Task: estimate the r2SCAN+rVV10 result for the (112) surface of ZrCoGa5 in P4/mmm (no spin).
Answer: surface energy 1.31 J/m2

Q: What does the study of adsorption in HSE06+D4 (starting from r2SCAN's structures) give for a (001)-oriented surface of SnNbHf in I4/mmm, No. 139?
A: The adsorption energy of H by HSE06+D4 is 0.07 eV.

Q: What does r2SCAN+rVV10 give for Ba8V2ON8 in P-1 (no spin)?
A: The density is 5.71 g/cm³ and the cohesive energy is 4.94 eV/atom.

Task: estimate the DFT (r2SCAN) result for CuAg2NaTe2 in R3m, No. 160.
Answer: net moment 0.00 μB/atom

Q: What does DFT (r2SCAN) give for LiUNbO6 in P21/c?
A: The bulk modulus is 105 GPa.

Q: What does DFT (r2SCAN) give for a (012)-oriented surface of CuMg2 in Fddd, No. 70?
A: The surface energy is 1.05 J/m2.

Q: What does r2SCAN+rVV10 give for CrSiTe3 in R-3, No. 148?
A: The calculated least direct gap is 0.96 eV.
Experimentally, it has a smallest direct gap of 1.2 eV.

Task: estimate the the study of doping limits (r2SCAN+rVV10, against HSE06's band edges) result for BeCu2GeS4 in I-42m, No. 121.
Answer: n-type doping limit below the conduction-band bottom 0.846 eV and p-type doping limit above the valence-band top 0.06 eV

Q: What does r2SCAN+U give for Mg3(AsO4)2 in Cmce?
A: The density is 4.18 g/cm³ and the energy above competing phases is 5 meV/atom.

Task: estimate the r2SCAN+rVV10 result for CdBeSi2P4 in I-42m, No. 121.
Answer: net moment 0.00 μB/atom

Task: estimate the DFT (r2SCAN) result for Pt2CoV in P4/mmm, No. 123.
Answer: calculated band gap 0.00 eV

Task: estimate the r2SCANh result for Al24Ga7MnN32 in Cm, No. 8.
Answer: volume 10.6 Å³/atom

Task: estimate the r2SCAN+U, at the ground state's structure result for Sr3SiO5 in P4/ncc, No. 130.
Answer: estimated depth of Ce³⁺'s 5d level below the conduction band 1.39 eV

Task: estimate the r2SCAN+rVV10 result for a (131)-oriented surface of Cr2VC2 in Cmcm, No. 63 (no spin).
Answer: surface energy 2.81 J/m2

Task: estimate the DFT (r2SCAN) result for Ir7Lu in Fm-3m, No. 225.
Answer: spin polarisation of the current, negative for the minority spin 0.00 %, lowest plasma frequency of any direction 7.31 eV, highest plasma frequency of any direction 7.31 eV, resistivity times mean free path 6.8 10⁻¹⁶ Ω m², resistivity times mean free path, along the best axis 6.8 10⁻¹⁶ Ω m² and resistivity times mean free path, along the worst axis 6.8 10⁻¹⁶ Ω m²

Q: What does r2SCAN+U give for güggenite (MgCu2O3)?
A: The volume is 9.9 Å³/atom.
Measurements on it find a volume of 9.94 Å³/atom (diffraction).

Task: estimate the DFT (r2SCAN) result for Ba4MgSi2N6 in Fddd.
Answer: energy of formation -1.15 eV/atom

Q: What does DFT (r2SCAN) give for UCr2Al20 in Fd-3m?
A: The energy of formation is -0.14 eV/atom.

Task: estimate the DFT (PBEsol) result for the (510) surface of Zr3Si in P42/n.
Answer: surface energy 2.03 J/m2

Task: estimate the DFT (r2SCAN) result for a (0001)-oriented surface of Sn2Ba3 in R-3, No. 148.
Answer: work function 2.20 eV

Task: estimate the r2SCAN, without spin-orbit coupling, over all directions result for Mg7SiN6 in Ibam, No. 72.
Answer: mean electron mass 0.29 m_e

Task: estimate the DFT (r2SCAN) result for CaAs2P in P-1, No. 2.
Answer: energy of formation -0.68 eV/atom

Task: estimate the r2SCAN+U result for the neutral point defect V_O in MnCoO3 in R-3, No. 148 (O-rich).
Answer: defect formation energy 3.32 eV

Task: estimate the DFT (r2SCAN) result for Ti5N4 in I4/m (remark: the magnetic order is undecided).
Answer: net moment 0.00 μB/atom

Q: What does DFT (r2SCAN) give for OsHf15Ge16 in Cm, No. 8?
A: The energy of formation is -0.58 eV/atom.

Q: What does DFT (r2SCAN) give for AlYSe3 in Pm, No. 6?
A: The density is 4.12 g/cm³, the energy above competing phases is 16 meV/atom and the cohesive energy is 4.65 eV/atom.

Q: What does DFT (PBEsol) give for a (11-20)-oriented surface of Zr9O2N4 in P-3c1, No. 165?
A: The work function is 3.38 eV.

Task: estimate the r2SCAN+rVV10 result for ZnK2Ge2O6 in C2221, No. 20.
Answer: net moment 0.00 μB/atom

Q: What does hybrid DFT (HSE06) give for PtGeS in Pca21, No. 29?
A: The volume is 16.9 Å³/atom.

Task: estimate the DFT (r2SCAN) result for SnHfO3 in Pbam, No. 55.
Answer: density 8.14 g/cm³, energy above competing phases 164 meV/atom and cohesive energy 6.31 eV/atom

Task: estimate the DFT (r2SCAN) result for a (0001)-oriented surface of MgSc2N in R-3m, No. 166.
Answer: surface energy 1.18 J/m2

Task: estimate the r2SCAN+rVV10, against HSE06's band edges result for interstitial Zn in monoclinic GaTe in C2/m.
Answer: defect's donor level, below the conduction-band bottom 1.01 eV and defect's deepest level, from the nearer band edge 0.67 eV